Computed values

compound, space group, theory, theoretical band gap [eV], measured
tetragonal CsPb2Br5, -, r2SCANh, 4.01, "optical gap = 3.4 eV (tetragonal layered, single crystal, UV-vis absorption)"
indium(I) chloride (InCl), P4/nmm, HSE, 2.15, -